Simulation summary

With PBEsol+D3, we obtain for Au2RbK (Fm-3m) (-1.6% (001) biaxial strain) (remark: without LO-TO splitting) a highest-frequency Γ mode without LO–TO splitting of 129 cm-1.
Calculations on YIn2GaN4 (Cm) with PET-MAD-S 1.6+D3(BJ) (machine-learned potential) (remark: without LO-TO splitting) yield a highest-frequency Γ mode without LO–TO splitting of 645 cm-1.
Calculations on RuPdNi2Ge4 (Pm) with MACE-MPA-0 (machine-learned potential) (remark: without LO-TO splitting) yield a highest-frequency Γ mode without LO–TO splitting of 254 cm-1.
Calculations on ZrSi2 (I4/mmm) with PET-OMAD-S (machine-learned potential) (remark: without LO-TO splitting) yield a highest-frequency Γ mode without LO–TO splitting of 292 cm-1.
With PBEsol, we obtain for SnSi3O8 (Immm) (remark: without LO-TO splitting) a highest-frequency Γ mode without LO–TO splitting of 912 cm-1.
Calculations on WS2 (P63/mmc) (under 2 GPa pressure) with PBE+D3(BJ) (remark: without LO-TO splitting) yield a highest-frequency Γ mode without LO–TO splitting of 444 cm-1. As measured, WS2 (P63/mmc) at ambient pressure has a highest zone-centre phonon of 438.3 cm⁻¹ (powder, 300 K, infrared reflectance).
With SevenNet-0 (machine-learned potential), we obtain for W2NbCN2 (P3m1) (remark: without LO-TO splitting) a highest-frequency Γ mode without LO–TO splitting of 954 cm-1.
Calculations on zinc blende GaAs (F-43m) with PBE+D3(BJ) (remark: without LO-TO splitting) yield a highest-frequency Γ mode without LO–TO splitting of 269 cm-1. In experiments on GaAs (F-43m), the highest zone-centre phonon is 269.1 cm⁻¹ (polycrystal, 295 K, micro-Raman).
With PET-OMat-S (machine-learned potential), we obtain for ScFe5Sn2C2 (I4/mmm) (remark: not the ground state; without LO-TO splitting) a highest-frequency Γ mode without LO–TO splitting of 673 cm-1.
With SevenNet-l3i5 (machine-learned potential), we obtain for Ti2ScKO6 (Pmm2) (remark: without LO-TO splitting) a highest-frequency Γ mode without LO–TO splitting of 763 cm-1.
Calculations on defect chalcopyrite Ga2ZnSe4 (I-4) with PBEsol (remark: without LO-TO splitting) yield a highest-frequency Γ mode without LO–TO splitting of 254 cm-1. In the lab, it shows a highest zone-centre phonon of 259 cm⁻¹ (room-temperature Raman).
With SevenNet-l3i5 (machine-learned potential), we obtain for Ce2ScLuO6 (P3m1) (remark: without LO-TO splitting) a highest-frequency Γ mode without LO–TO splitting of 488 cm-1.
Calculations on GaP (F-43m) (in the InP lattice) with PBE (remark: without LO-TO splitting) yield a highest-frequency Γ mode without LO–TO splitting of 250 cm-1. In the lab, unstrained GaP (zinc blende, F-43m) shows a highest zone-centre phonon of 367.3 cm⁻¹ (300 K, Raman scattering).
Calculations on WTiO4 (Cmmm) with PBE (remark: without LO-TO splitting) yield a highest-frequency Γ mode without LO–TO splitting of 661 cm-1.
With optB88-vdW, we obtain for AlCd (R-3m) (remark: doubtful: the k-mesh, or the interpolation on it, may be too coarse; without LO-TO splitting) a highest-frequency Γ mode without LO–TO splitting of 159 cm-1.
With r2SCAN, we obtain for GaInAs2 (P-4m2) (in the InGaP2 lattice) (remark: without LO-TO splitting) a highest-frequency Γ mode without LO–TO splitting of 284 cm-1.
With PET-MAD-S 1.6 (machine-learned potential), we obtain for TaTiRe2 (P2/m) (remark: without LO-TO splitting) a highest-frequency Γ mode without LO–TO splitting of 285 cm-1.
With PBE, we obtain for Ti3SrBa2O9 (Cmmm) (remark: without LO-TO splitting) a highest-frequency Γ mode without LO–TO splitting of 713 cm-1.
Calculations on tetragonal BiOI (P4/nmm) (-0.8% (001) biaxial strain) with PBE+D3(BJ) (remark: without LO-TO splitting) yield a highest-frequency Γ mode without LO–TO splitting of 435 cm-1.
With PBEsol, we obtain for Ti2SiGe (C2/m) (+2% (001) biaxial strain, out-of-plane dimension fixed) (remark: without LO-TO splitting) a highest-frequency Γ mode without LO–TO splitting of 323 cm-1.
With PBE, we obtain for Ru4GeSi3 (R3) (remark: without LO-TO splitting) a highest-frequency Γ mode without LO–TO splitting of 424 cm-1.
With PBEsol, we obtain for NiSi (P4/mmm) (remark: without LO-TO splitting) a highest-frequency Γ mode without LO–TO splitting of 271 cm-1. In the lab, NiSi (Pnma) shows a highest zone-centre phonon of 398 cm⁻¹ (film, Raman scattering at room temperature).
Calculations on Ti2P2As3Cl3 (Cm) with LDA (remark: without LO-TO splitting) yield a highest-frequency Γ mode without LO–TO splitting of 488 cm-1.
Calculations on InBN2 (P3m1) with PBEsol (remark: without LO-TO splitting) yield a highest-frequency Γ mode without LO–TO splitting of 1136 cm-1.
With PBE+D3(BJ), we obtain for CdI2-type NiO2 (+0.75% (0001) biaxial strain) (remark: without LO-TO splitting) a highest-frequency Γ mode without LO–TO splitting of 621 cm-1.
With r2SCAN+D3(BJ), we obtain for Zn3MgS4 (P3m1) (-0.75% (0001) biaxial strain) (remark: without LO-TO splitting) a highest-frequency Γ mode without LO–TO splitting of 408 cm-1.
With MACE-MPA-0 (machine-learned potential), we obtain for Ir4GeSi3 (R3) (remark: without LO-TO splitting) a highest-frequency Γ mode without LO–TO splitting of 320 cm-1.
Calculations on CsCl-type AlCo with r2SCAN (remark: without LO-TO splitting) yield a highest-frequency Γ mode without LO–TO splitting of 350 cm-1.
With LDA, we obtain for Pb2ScTaO6 (P4/mmm) (remark: without LO-TO splitting) a highest-frequency Γ mode without LO–TO splitting of 791 cm-1. In experiments on Pb2ScTaO6 (Fm-3m), the highest zone-centre phonon is 830 cm⁻¹ (Raman scattering).
With PET-OMAD-S (machine-learned potential), we obtain for Ta3ZrSi4C8 (I-4m2) (remark: without LO-TO splitting) a highest-frequency Γ mode without LO–TO splitting of 770 cm-1.
With LDA, we obtain for CuI-V (+2% axial strain along [110] at fixed cross-section) (remark: without LO-TO splitting) a highest-frequency Γ mode without LO–TO splitting of 178 cm-1. As measured, unstrained CuI (zinc blende (gamma), F-43m) has a highest zone-centre phonon of 133.3 cm⁻¹ (single crystal, 10 K, first-order Raman scattering).
With GFN1-xTB (tight binding), we obtain for rutile-type RuO2 ([001] axis strained uniaxially by -0.5%) (remark: without LO-TO splitting) a highest-frequency Γ mode without LO–TO splitting of 530 cm-1. Measurements on unstrained RuO2 (rutile, P42/mnm) find a highest zone-centre phonon of 716 cm⁻¹ (single crystal, B2g, highest of Raman-active modes only, Raman scattering).